DFT results

When paraelectric SbSI [Pnma, no. 62] is calculated with r2SCAN+D4, the magnetic moment is 0.00 Bohr magnetons per atom.

When rhombohedral MgZrO3(01-15) surface [R3c, no. 161] is calculated with DFT-r2SCAN, the γ_surf is 1.78 J m⁻².

Measurements on CoGa (Pm-3m) find a volume of 11.98 Å³/atom (diffraction). We ran DFT-r2SCAN on monoclinic CoGa [P21, no. 4] and found that its volume is 12.3 A^3/atom.

We ran Eliashberg theory (on r2SCAN's linear response, with PBEsol's spin-orbit correction) on TaMo4 [I4/m] (spin-orbit: if heavy) and found that its superconducting T_c within the isotropic approximation to Eliashberg theory is 0.0 K, its anisotropic Eliashberg T_c (r2SCAN, with any spin-orbit correction) is 0.0 K, its electron-phonon interaction constant λ is 0.25, its logarithmic average phonon frequency ω_log in r2SCAN, including any spin-orbit correction is 22.3 meV, its linear specific heat coefficient γ_el (r2SCAN, incl. any SOC correction) is 6.16 mJ/(mol K²) and its product λ⟨ω²⟩ of EPC constant and mean square phonon frequency in r2SCAN, with any SOC correction is 144 meV².

We ran r2SCAN+rVV10 on orthorhombic AuSi [Imma, no. 74] and found that its calculated band gap is 0.00 eV.

When hexagonal Sc3PdAl3Si2 [P-62m, no. 189] is calculated with DFT-r2SCAN, the magnetic moment is 0.00 Bohr magnetons per atom.

We ran HSEsol on Cd4SeS3 [Pmn21] and found that its calculated E_g^dir is 1.94 eV, its calculated SOC-corrected band gap is 1.89 eV, its density is 5.10 g/cm³ and its energy above the convex hull of competing phases is 2 meV/atom.

When rhombohedral Ge8Te7Se [R3m, no. 160] is calculated with Boltzmann equation in r2SCAN+rVV10, the ratio of largest to smallest principal lattice thermal conductivity at 300 K from the phonon Boltzmann equation at the r²SCAN level is 1.59, the lattice thermal conductivity along the least conductive direction at 300 K (BTE, r2SCAN) is 1.74 W/(m·K), the mean relative spectral width of the phonon modes at 300 K from Boltzmann transport theory at the r²SCAN level is 1.72 % and the average lattice thermal conductivity at 300 K (r2SCAN+rVV10) is 2.43 W/(m·K).

When tetragonal Cu4NiS4 [I-42m, no. 121] is calculated with DFT-r2SCAN, the volume is 16.3 A^3/atom.

We ran Meep, on r2SCAN with the gap of HSE06 on Sr2Ta2O7 [Cmcm] and found that its flat-lens zone efficiency at λ = 365 nm is 62.5 %.

When cubic Co2ZnGe [Fm-3m, no. 225] is calculated with DFT-r2SCAN, the shear elastic modulus is 85 GPa and the elastic modulus (E) is 221 GPa.

When the (01-13) surface of 2H-CdI2 [P-3m1] is calculated with r2SCAN+rVV10, the γ_surf is 0.18 J m⁻².

We ran DFT-r2SCAN on rhombohedral Ho3ScO6 [R-3, no. 148] and found that its lattice contribution to the thermal conductivity at 300 K, maximized over direction (Boltzmann equation, r2SCAN functional) is 12.96 W/(m·K).

When Mg2InSbN4 [Pmn21] is calculated with DD-r2SCANH with spin-orbit coupling, the calculated band gap is 2.71 eV.

When the (001) surface of DyTiFe5Co6 [Imm2] is calculated with DFT-r2SCAN, the γ_surf is 2.25 J m⁻².

We ran DFT-r2SCAN on the (110) surface of Mg3ZnTe4 [P-43m] and found that its γ_surf is 0.36 J m⁻².

When Ba2Ti11O24 [P1] is calculated with r2SCAN+rVV10, the enthalpy of formation is -3.39 eV per atom.

We ran DFT-r2SCAN on tetragonal Zr2Si [I4/mcm, no. 140] and found that its line resistivity at 8 nm linewidth and 300 K (square cross-section, r2SCAN with any spin-orbit coupling correction) is 20.0 μΩ-cm, its electron Drude lifetime τ_D at T = 300 K from r2SCAN, with spin–orbit correction if any is 19.1 fs, its ρ_ph(77 K) from Ziman's formula (r2SCAN, with any SOC correction) is 2.44 μΩ-cm, its Drude plasma frequency from r2SCAN, SOC-corrected where applicable is 3.54 eV, its temperature coefficient of the phonon-limited resistivity at 300 K (r2SCAN, with any spin-orbit correction) is 0.380 % per K and its resistivity anisotropy ρ_max/ρ_min (r2SCAN, with any spin-orbit correction) is 2.61.

We ran optB86b-vdW on orthorhombic (NO2)PtF6 [Cmmm, no. 65] (remark: the magnetic order is undecided) and found that its magnetic moment is 0.10 Bohr magnetons per atom.

When hexagonal V4GaC3 [P63/mmc, no. 194] is calculated with anisotropic Eliashberg theory in r2SCAN, the anisotropic Eliashberg T_c (r2SCAN, with any spin-orbit correction) is 0.0 K.

When orthorhombic Sr4FeIrO8 [Cmmm, no. 65] is calculated with DFT-r2SCAN, the shear elastic modulus is 58 GPa and the elastic modulus (E) is 150 GPa.

When hcp Mg [P63/mmc] (spin-orbit: if heavy) is calculated with DFT-r2SCAN, the logarithmic average phonon frequency ω_log in r2SCAN, including any spin-orbit correction is 21.0 meV and the λ⟨ω²⟩ is 132.9 meV².

Measurements on ZnSiP2 (I-42d) find a formation enthalpy of -123.9 kJ/mol, or -0.321 eV/atom. We ran DFT-r2SCAN on tetragonal ZnSiP2 [P-4m2, no. 115] and found that its enthalpy of formation is -0.36 eV per atom.

When orthorhombic SrCu2GeSe4 [Ama2, no. 40] is calculated with HSEsol, the calculated band gap is 1.80 eV.

When orthorhombic ZrFeAl [Cmcm, no. 63] is calculated with DFT-r2SCAN, the volume is 16.2 A^3/atom.

We ran r2SCAN+rVV10 on monoclinic BaBiO3 [C2/m, no. 12] and found that its enthalpy of formation is -2.07 eV per atom.

When monoclinic HfSi2O6 [C2/c, no. 15] is calculated with DFT-r2SCAN, the lattice thermal conductivity along the a axis at 300 K from the Boltzmann transport equation with r2SCAN is 9.17 W/(m·K), the κ_lat,b (300 K, BTE, r2SCAN) is 9.34 W/(m·K), the lattice thermal conductivity along [001] at 300 K obtained by solving the BTE with r2SCAN force constants is 13.51 W/(m·K), the phonon mean free path at 50% cumulative lattice thermal conductivity at 300 K (BTE, r2SCAN) is 43.7 nm, the isotopically pure average lattice thermal conductivity at 300 K (r2SCAN, BTE) is 10.48 W/(m·K) and the proportion of heat-carrying phonon scattering due to four-phonon interactions in an r2SCAN BTE calculation at 300 K is 14.0 %.

Experiment gives Cr5B3 (I4/mcm) a formation enthalpy of -248.9 kJ/mol (tetragonal, 298 K). We ran DFT-r2SCAN on Cr5B3 [I4/mcm] and found that its enthalpy of formation is -0.28 eV per atom.

When triclinic Li5Cu2Ni3O10 [P-1, no. 2] is calculated with DFT-r2SCAN, the enthalpy of formation is -1.43 eV per atom.

When BaNb2O6 [Pbam] is calculated with Boltzmann equation in r2SCAN, the off-diagonal fraction κ_OD/κ_L at 300 K (BTE, r2SCAN) is 17.13 %, the ratio of largest to smallest principal lattice thermal conductivity at 300 K from the phonon Boltzmann equation at the r²SCAN level is 3.64, the lattice thermal conductivity along the least conductive direction at 300 K (BTE, r2SCAN) is 1.89 W/(m·K), the mean relative spectral width of the phonon modes at 300 K from Boltzmann transport theory at the r²SCAN level is 4.08 %, the direction-averaged lattice contribution to the thermal conductivity at 300 K from Boltzmann transport theory at the r2SCAN level is 3.65 W/(m·K) and the average lattice thermal conductivity at 300 K for a grain size of 20 nm (r2SCAN) is 2.72 W/(m·K).

We ran DFT-HSE06 on Ag2BiO3 [Pnn2] and found that its enthalpy of formation is -0.48 eV per atom.

When MgHgS2 [P-4m2] is calculated with r2SCAN+rVV10, the density is 5.03 g/cm³, the energy above the convex hull of competing phases is 56 meV/atom and the cohesive energy per atom is 3.08 eV per atom.